1. Al1 Ga4 In1 N1 Sb5 (space group Cm, #8): HSE calculated band gap 0.00 eV
2. ordered Mg₀.₇₅Hg₀.₂₅S (space group P4̄3m, #215): vdW-DF-cx lowest optical phonon at the zone centre (negative if imaginary) 56.44 cm⁻¹
3. Al2 In1 N4 Sc1 (space group I4̄, #82): r²SCAN mean electron effective mass 0.32 electron masses
4. Al2 Se4 Te1 (space group I4/m, #87), under an applied pressure of 1 GPa: r²SCAN change in volume -4.296 %
5. Mo (space group Im3̄m, #229), +1.6% (111) biaxial strain: GGA-PBEsol volume 15.6 Å³ per atom [experiment: unstrained Mo (Im-3m): volume 15.59 Å³/atom (diffraction)]
6. Al3 V2 (space group C2/m, #12), +2% strain along [001], no Poisson relaxation: GGA-PBEsol (remark: without LO-TO splitting) highest zone-center phonon frequency 357 cm⁻¹
7. ordered Hf₀.₅Zr₀.₅V₅ (space group C2/m, #12), +1.6% equibiaxial strain in (001), other strain components zero: LDA density of states within about 0.4 eV of the Fermi level 1.688 states/eV per atom
8. In4NP2As (space group P3m1), on the lattice of In4NP2Sb: HSE calculated band gap 0.00 eV
9. Al1 Ga1 N3 Sc1 (space group I4mm, #107), under an applied pressure of 5 GPa: GGA-PBEsol (remark: without LO-TO splitting) highest zone-center phonon frequency 728 cm⁻¹
10. Cr1 Cu3 Se4 (space group P4̄3m, #215): WC net magnetic moment 0.13 μB per atom
11. TiPtGe (space group P-62m): GGA-PBEsol (remark: without LO-TO splitting) highest zone-center phonon frequency 274 cm⁻¹
12. Hg3 Mg2 S4 Se1 (space group R3m, #160): r²SCAN hole mass (harmonic mean over directions) 0.287 m_e